Simulation summary

| compound | space group | case | measured | method | remark | result |
|---|---|---|---|---|---|---|
| Pb2SSe | - | sheet, +4% uniaxial strain along a shortest lattice vector, other dimensions held | - | GGA-PBEsol | doubtful | valence band maximum below the vacuum level 4.5 eV |
| In2AlSbAs2 | I-4m2 | -2% biaxial strain in the (001) plane | - | PET-OMat-S (machine-learned potential) | - | average volume per atom 29 Å³ per atom |
| Li12Sc4SO11 | Amm2 | on the lattice of Li12Mn4SO11 | - | B3LYP | doubtful: the step to a band edge, which was taken from another method's bands, may not hold here | theoretical bandgap 1.6 eV |
| Ti4AlSiC2 | Pm | - | - | GGA-PBEsol | - | average volume per atom 13 Å³ per atom |
| W2Co2CuAl3 | Pmmm | +1.5% biaxial strain in the (100) plane | - | vdW-DF-cx | - | near-Fermi-level density of states (DOS, window half-width ≈ 0.2 eV) 0.820 states/eV per atom |
| Ta2MoHg | Fm-3m | at 12 GPa | - | DFT-LDA | doubtful | density of states at the Fermi energy 0.301 states/eV per atom; mean carrier speed at the Fermi energy 2.557 10⁵ m/s |
| BaSr2Ti3O9 | P-3m1 | +2% biaxial strain in the (0001) plane | - | r²SCAN | - | theoretical minimum vertical band gap 2.244 eV |
| CaGa2 | P63/mmc | - | a = 4.471, c = 7.392 Å (Guinier powder XRD) | GGA-PBEsol | - | mass per unit volume 4.869 g/cm3; average nearest-neighbor distance 2.741 Å; lattice parameter a 4.430 Å; unit cell dimension c 7.205 Å; average Ga-site bond length (10 nearest neighbors) 2.971 Å |
| ordered Ba0.5Sr0.5ZrO3 | P4/mmm | at 4 GPa | - | PET-OMat-S (machine-learned potential) | - | average volume per atom 14 Å³ per atom |
| ordered Sn0.5Ge0.5 | I-4m2 | - | - | GGA-PBE | - | near-Fermi-level density of states (DOS, window half-width ≈ 0.2 eV) 0.426 states/eV per atom; mean carrier speed at the Fermi energy 12.57 10⁵ m/s |
| Ba2TiPbO6 | P4/mmm | - | - | r²SCAN | - | average volume per atom 14 Å³ per atom |
| TaNbO5 | Pmm2 | -0.5% uniaxial strain along [001] | - | GGA-PBE | - | electron effective mass m* 0.60 m_e |
| ordered Hg0.25Mg0.75S0.5Se0.5 | Pmm2 | - | - | GGA-PBEsol | - | average volume per atom 25 Å³ per atom |
| bismuth oxyselenide | R3m | - | - | HSE06@PBE | - | theoretical bandgap 1.7 eV |
| Zr2NbN3 | P-3m1 | +3.6% biaxial strain in the (11-20) plane | - | GGA-PBEsol | - | near-Fermi-level density of states (DOS, window half-width ≈ 0.2 eV) 0.398 states/eV per atom |
| SiGe2 | P-3m1 | - | - | GGA-PBE | - | average volume per atom 23 Å³ per atom |